Computed values

PbZrO3 in No. 38, +2% uniaxial strain parallel to [010] by DFT (r2SCAN) → volume per atom 14.8 Å³ per atom; vs measured: unstrained PbZrO3 (Amm2): volume 14.36 Å³/atom (diffraction)
AlBN2 in No. 187, at 2 GPa by MS2 → hole conductivity effective mass (directional harmonic mean) 1.797 m0
MgPb in No. 166, fixed InPb cell by DFT-PBEsol → density of states at the Fermi energy 0.464 states/eV per atom, G_H 8.13 GPa, Young's modulus (Voigt–Reuss–Hill average) 22.05 GPa, C11 49.90 GPa, C12 21.51 GPa, C13 16.58 GPa
AlBCTe in No. 156 by rVV10 → lowest zone-center optical phonon frequency (negative if imaginary) -79.04 1/cm
SiGe in R-3m, -0.5% biaxial strain in the (0001) plane by DFT-PBEsol → lowest zone-center optical phonon frequency (negative if imaginary) 72.83 1/cm
cubic Rb2SnI6 by SevenNet-l3i5 (machine-learned potential) → volume per atom 46.6 Å³ per atom; vs measured: volume 43.36 Å³/atom (diffraction)
Co3PdNi2 in No. 156 by EAM (force field) → bulk modulus 174 GPa
Co4AlSi in No. 187 by DFT-PBE → crystallographic density D_x 7.199 g cm⁻³, mean nearest-neighbor separation 2.339 angstrom, cell parameter a 3.976 angstrom, cell length c 4.898 angstrom, average Co-site bond length (first coordination sphere) 2.541 angstrom
TaNbN2 in No. 25 by DFT-PBEsol → bulk modulus 351 GPa
ZrSiC2 in No. 160, +0.75% uniaxial strain parallel to [0001] by DFT (r2SCAN) → static dielectric constant ε_0 18.4
rutile SnO2 in No. 136 by DFT-PBEsol → bulk modulus 194 GPa; vs measured: bulk modulus 218 GPa (rutile, K' assumed 7)
W2Mo3 in No. 12, uniaxially strained by +1.5% along [100], zero transverse strain by DFT (r2SCAN) → mean nearest-neighbor separation 2.742 angstrom, min. W–1NN distance 2.744 angstrom, longest W–X distance (X = first-shell neighbor) 2.762 angstrom